Calculated properties

We ran r2SCAN+rVV10 on Hg3TeO6 (space group Ia-3d) and found that its volume per atom is 15 A^3/atom. In the lab, Hg3TeO6 (Ia-3d) shows a volume of 15.01 Å³/atom (diffraction). When orthorhombic AlCrP2O2N4 (space group Pmc2_1, no. 26) is calculated with HSE06, the calculated electronic band gap is 3.8 eV. When the hexagonal Ti2Be2C3 (10-10) surface (space group P6_3/mmc, no. 194) is calculated with r²SCAN, the surface formation energy is 1.9 J m-2. We ran anisotropic Eliashberg theory in r2SCAN on tetragonal TiAl7 (space group P4/mmm, no. 123) (spin-orbit: if heavy) and found that its anisotropic Migdal–Eliashberg critical temperature T_c (r²SCAN, SOC-corrected where applicable) is 4.7 K.